- chalcopyrite ZnGeAs$_{2}$ (space group I$\bar{4}$2d): DFT (PBEsol) formation energy -0.13 eV per atom [expt.: formation enthalpy = -73.2 kJ/mol]
- normal spinel MgAl$_{2}$O$_{4}$: revPBE (remark: the highest polar mode's) TO phonon at Γ 632 cm⁻¹
- ZnB12O14(OH)10 (space group P21/c, No. 14): SCAN calculated band gap 6.43 eV
- EuF2 (space group Fm-3m): RPBE isotropic shear modulus 26.1 GPa, isotropic Young's modulus 67.6 GPa, isotropic Poisson's ratio 0.294, elastic constant C11 99.5 GPa, elastic constant C12 32.4 GPa, elastic constant C13 32.4 GPa [expt.: shear modulus = 30.81 GPa (fluorite, 300 K, Hill average, ultrasonic pulse), Poisson's ratio = 0.294 (fluorite, single crystal, 300 K, Hill average of single-crystal constants, ultrasonic pulse), C11 = 107.4 GPa (fluorite, single crystal, 300 K, ultrasonic), C12 = 50.1 GPa (fluorite, single crystal, 77 K, ultrasonic)]
- monoclinic CrS: PBE0 (remark: in its own antiferromagnetic order) net magnetic moment 0.00 μB per atom
- B1 RbCl: LAK longitudinal speed of sound 3.42 km/s, transverse speed of sound 1.82 km/s, Debye temperature 173 K [expt.: longitudinal speed of sound = 3.07 km/s (rock salt, 300 K, Hill average of single-crystal elastic constants, ultrasonic pulse), transverse speed of sound = 1.643 km/s (rock salt, 295 K, Hill average from single-crystal stiffnesses, ultrasonic pulse), Debye temperature = 157 K (NaCl type, diffraction, from X-ray Debye-Waller factors)]
- wurtz-stannite Cu$_{2}$ZnSiS$_{4}$: r2SCANh volume 18.0 Å³ per atom [expt.: volume = 18.26 Å³/atom (296 K, diffraction)]
- rutile TiO$_{2}$ (space group P4$_{2}$/mnm): hybrid DFT (HSE06) lattice constant a 4.580 Å, lattice constant c 2.943 Å [expt.: a = 4.58, c = 2.95 Å (rutile)]
- H$_{3}$PO$_{4}$ (space group P2$_{1}$/c): DFT (r2SCAN) cohesive energy 4.33 eV per atom [expt.: cohesive energy = 3243.3 kJ/mol (enthalpy of atomisation at 298.15 K)]
- perovskite KMgF3 (space group Pm-3m): r2SCAN+D3 isotropic shear modulus 53.5 GPa, isotropic Young's modulus 131 GPa, isotropic Poisson's ratio 0.229, elastic constant C11 156 GPa, elastic constant C12 43.1 GPa, elastic constant C13 43.1 GPa [expt.: shear modulus = 47 GPa (cubic perovskite), Poisson's ratio = 0.233 (perovskite, single crystal, 293 K, Hill average of single-crystal constants, ultrasonic pulse), C11 = 138.5 GPa (298 K, ultrasonic pulse superposition), C12 = 44.1 GPa (298 K, ultrasonic pulse superposition)]
- Heusler Co$_{2}$MnSi: rVV10 net magnetic moment 1.25 μB per atom [expt.: saturation moment per atom = 1.25 μB (L2_1 Heusler)]
- Heusler Pd$_{2}$ZrSn: r2SCANh lattice constant a 6.579 Å [expt.: a = 6.561 Å (cubic MnCu2Al-type full Heusler, 300 K, powder XRD)]
- BIBO (BiB$_{3}$O$_{6}$): DFT (PBEsol) volume 11.7 Å³ per atom [expt.: volume = 11.13 Å³/atom (diffraction)]
- K3GdF6 (space group P21/c): r2SCAN+D3 (remark: the highest polar mode's) TO phonon at Γ 383 cm⁻¹
- EuTiO$_{3}$ (space group Pm$\bar{3}$m): DFT (PBEsol) formation energy -3.26 eV per atom
- Ba3Gd2P4S16 (space group Pbcn): r2SCAN+rVV10 spin moment of Gd 6.97 μB
- KEuGeS4 (space group P21): vdW-DF-cx (remark: the same as without the splitting, since it is a metal in vdW-DF-cx) highest phonon at Γ with LO-TO splitting 399 cm⁻¹
- Ba$_{3}$NiTa$_{2}$O$_{9}$ (space group P$\bar{3}$m1): r2SCANh calculated least direct gap 4.78 eV
- diopside (CaMgSi$_{2}$O$_{6}$) (space group C2/c): DFT (PBE) (remark: of the electrons alone, at long wavelengths) refractive index 1.73, birefringence 0.0413 [expt.: refractive index = 1.695 (powder, white light), size of the birefringence = 0.03 (diopside, single crystal, at 589 nm, natural mineral, gamma minus alpha)]
- Heusler Ru$_{2}$HfSn (space group Fm$\bar{3}$m): RPBE formation energy -0.57 eV per atom
- alpha-Sr: B3LYP volume 56.2 Å³ per atom [expt.: volume = 56.32 Å³/atom (diffraction)]
- CuB2O4 (copper metaborate) (space group No. 122): r2SCAN0 calculated band gap 5.38 eV [expt.: optical gap = 3.8 eV (onset of charge-transfer absorption; weaker crystal-field absorption at 1.35-2.5 eV)]
- α-GaF$_{3}$, on the r2SCAN structure: QSGW calculated least direct gap 12.54 eV [expt.: band gap = 9.8 eV]
- defect chalcopyrite ZnGa$_{2}$S$_{4}$ (space group I$\bar{4}$): DFT (PBEsol) calculated least direct gap 2.33 eV